Zr3Se4 (#65) / r2SCAN / formation energy per atom: -1.49 eV/atom
Cu2In2Se3S (#5) / HSE06 / computed band-gap energy: 0.88 eV; vs measured: CuInSe1.5S0.5 (alloy, I-42d): band gap = 1.1 eV (film, 295 K, optical transmission)
WFe (#221) / r2SCAN / cell volume per atom: 13.6 Å^3/atom
MgZnSeS (#156) / AMSET without the carriers' screening of phonons (r2SCAN's bands fitted to HSE06's, with spin-orbit coupling) / Fröhlich scattering fraction for electrons in the impurity-free crystal at 900 K: 96 % / thermoelectric power factor (PF) anisotropy ratio, best/worst axis, with electron doping optimised for the best axis (AMSET, T = 900 K): 1.4 / AMSET power factor at 900 K and optimal electron doping along the most favourable axis: 4.4 μW/(cm K²) / electrical conductivity σ calculated with AMSET for 10¹⁹ cm⁻³ electron doping at 900 K: 63 S/cm / AMSET carrier mobility at an n-type doping level of 10¹⁹ cm⁻³ and T = 900 K: 39 cm2/V·s
Bi(N3)3 (#2) / strained cells' levels (r2SCAN, without spin-orbit coupling) / valence-band deformation potential: 1.3 eV
Ca3Ir2Sn2 (#57) / r2SCAN+rVV10 / net magnetic moment μ: 0.00 μB/atom
pyrite-type MgO2 / HSE06 / computed band-gap energy: 6.35 eV; vs measured: MgO2 (Pa-3): optical gap = 4.41 eV (nanostructure, UV-Vis absorption)
CdMoO2(PO4) (#14) / r2SCAN+rVV10 / net magnetic moment μ: 0.00 μB/atom
Li2SrSiTe4 (#121) / strained cells' levels (r2SCAN, without spin-orbit coupling) / valence-band deformation potential: 0.7 eV
rhombohedral Al4C3 / evGW0 from r2SCAN / smallest direct gap from eigenvalue self-consistent GW0: 3.20 eV
Rb2SiAs2 (Ibam) / Boltzmann equation in r2SCAN / relative coherence contribution to the lattice thermal conductivity at 300 K (BTE, r2SCAN): 8.01 % / lattice thermal conductivity anisotropy ratio κ_max/κ_min at 300 K (BTE, r2SCAN): 3.70 / minimum over directions of the lattice thermal conductivity κ_l at 300 K from r2SCAN Boltzmann transport: 0.67 W/m-K / mean phonon Γ/ω (r2SCAN, 300 K): 2.7 % / average lattice thermal conductivity at 300 K (r2SCAN): 1.32 W/m-K
β-InSe (P63/mmc) / HSE06 / computed E_g (direct): 0.87 eV; vs measured: band gap = 1.28 eV
Cu2ZnSiTe3S (Cm) / r2SCAN+rVV10 / net magnetic moment μ: 0.00 μB/atom
Gd3FeO6 (#36) / HSE06 / computed E_g (direct): 4.49 eV / computed E_g^SOC: 4.34 eV
orthorhombic La2CoO4 (#64) / r2SCAN / formation energy per atom: -2.94 eV/atom
Zr2InN (10-10) surface (#194) / r2SCAN / work function φ: 3.68 eV
MgCd2S3 (#36) / HSE06 / computed band-gap energy: 2.93 eV
V2AlB6 (#191) / PBEsol / crystallographic density D_x: 4.57 g/cm³ / energy relative to the most stable decomposition products: 37 meV/atom / N(E_F): 0.32 per eV per atom
YRhGa (#62) / r2SCAN / cell volume per atom: 18.8 Å^3/atom
YAg4Zn2 (#139) / r2SCAN / computed band-gap energy: 0.00 eV
Li4V3OF11 (#1), temperature: 300 / Boltzmann equation in the hybrid HSE06 (remark: without scattering by spins, k-mesh untested) / average lattice thermal conductivity at 300 K (HSE06): 1.96 W/m-K / phonon thermal conductivity κ_ph in the direction where it is lowest, from the Boltzmann equation with HSE06 at 300 K: 1.62 W/m-K / ratio of largest to smallest principal lattice thermal conductivity at 300 K from the phonon Boltzmann equation at the HSE06 level: 1.36
Al4SiC4 (P63mc) / vdW-DF-cx / net magnetic moment μ: 0.00 μB/atom
xenotime YPO4 (#141) / r2SCAN0 / computed E_g (direct): 9.28 eV / crystallographic density D_x: 4.31 g/cm³ / energy relative to the most stable decomposition products: -202 meV/atom; vs measured: optical gap = 8.55 eV (powder, 7 K, exciton peak in VUV luminescence excitation spectrum), density = 4.307 g/cm³ (xenotime (zircon type), 299 K, X-ray diffraction)
Sc2OsRh (#225) / r2SCAN / cell volume per atom: 16.4 Å^3/atom